Simulation summary

PET-OMAD-S (machine-learned potential) run on Sc3YAl2N6 in P-3m1, No. 164 finished: bulk modulus = 203 GPa
r2SCAN run on SnPb2SiO8 in Cmmm (remark: without LO-TO splitting) finished: highest zone-center phonon frequency = 746 cm⁻¹
SevenNet-l3i5 (machine-learned potential) run on Zr4PdAu in Cmmm, No. 65 finished: formation energy = -0.4 eV per atom
HSE06 run on LaIrGa3 in I4mm, No. 107 finished: density of states within about 0.2 eV of the Fermi level = 0.490 states/eV per atom, shear modulus (Hill average) = 29.67 GPa, Young's modulus (Hill average) = 80.31 GPa, elastic constant C11 = 126.7 GPa, elastic constant C12 = 55.16 GPa, elastic constant C13 = 82.05 GPa
PBEsol run on Cs2Mn4Se3S in Amm2, No. 38 (remark: not the ground state) finished: density = 6.162 g/cm³, mean distance to the nearest neighbour = 2.509 Å, lattice constant a = 5.228 Å, lattice constant b = 5.229 Å, lattice constant c = 14.88 Å, mean distance from the Mn site to its 4 nearest neighbours = 2.330 Å
HSE06 run on Ir2CoNi in C2/m, No. 12, +1.5% uniaxial deformation along [100], cell otherwise fixed finished: net magnetic moment = 1.1 μB per atom
DD-RSH-CAM+SOC run on In2SnO5 in Cmcm finished: calculated band gap = 4.3 eV
PBEsol run on GaNbO4 in I-4 finished: lowest optical phonon at the zone centre (negative if imaginary) = 29.01 cm⁻¹, mean electronic relative permittivity = 2.461, long-wavelength refractive index (mean over directions) = 1.569, birefringence (extraordinary less ordinary index) = 0.000
r2SCAN+rVV10 run on ZrHf2SSe5 in P3m1, -1.5% uniaxial strain along [11-20] (remark: without LO-TO splitting) finished: highest zone-center phonon frequency = 324 cm⁻¹
r2SCAN run on SrPtGe3 in I4mm, +2.4% uniaxial strain along [001] finished: volume = 21 Å³ per atom
r2SCAN run on Y3CuZn2Al3 in P-62m finished: density of states within about 0.2 eV of the Fermi level = 0.485 states/eV per atom
TPSS run on YAl2 in P6/mmm, -2% biaxial strain in the (0001) plane finished: density of states within about 0.2 eV of the Fermi level = 0.401 states/eV per atom, mean Fermi velocity = 6.040 10⁵ m/s, mean in-plane stress, positive in tension = -3.429 GPa
PBEsol run on ScInGaN3 in P3m1, No. 156 (remark: without LO-TO splitting) finished: highest zone-center phonon frequency = 617 cm⁻¹
DD-r2SCANH run on AgInGeSe4 in I-4, No. 82, uniaxial strain ∥ [001]: +0.5% finished: calculated smallest direct gap = 2.131 eV
PBEsol run on Sr2BiSb2 in Immm finished: density = 6.432 g/cm³, mean distance to the nearest neighbour = 3.242 Å, lattice constant a = 4.541 Å, lattice constant b = 7.617 Å, lattice constant c = 9.371 Å, mean distance from the Sr site to its 8 nearest neighbours = 3.450 Å
r2SCANh run on Li2CdSnTe4 in I-42m finished: calculated band gap = 1.7 eV
HSE06 run on BaSr3Zn2 in P4mm, +2% uniaxial strain along [001], other dimensions held finished: density of states within about 0.2 eV of the Fermi level = 0.836 states/eV per atom, energy relative to the unstrained cell = 1.437 meV/atom, uniaxial stress, positive in tension = 0.589 GPa
PET-OMat-S (machine-learned potential) run on Zr2Pd in C2/m finished: formation energy = -0.5 eV per atom
SevenNet-l3i5 (machine-learned potential) run on ordered In0.5Al0.5P in P-4m2, No. 115, (110) plane strained biaxially by +1.5% finished: volume = 24 Å³ per atom
PBE0+SOC run on Sc2HfO5 in C2/c, No. 15 finished: calculated band gap = 6.6 eV
PBEsol run on skutterudite IrSb3, (111) plane strained biaxially by -0.8% finished: energy relative to the unstrained cell = 2.023 meV/atom, mean in-plane stress, positive in tension = -1.640 GPa
r2SCAN+D3(BJ) run on SiO2 in P6_322, No. 182 finished: volume = 15 Å³ per atom [experimental value: SiO2 (P3121): volume 12.58 Å³/atom (diffraction)]
r2SCAN run on Nb10PbSi in C2/m finished: density of states within about 0.4 eV of the Fermi level = 0.827 states/eV per atom
r2SCAN run on NaGeSb in P3m1 finished: volume = 28 Å³ per atom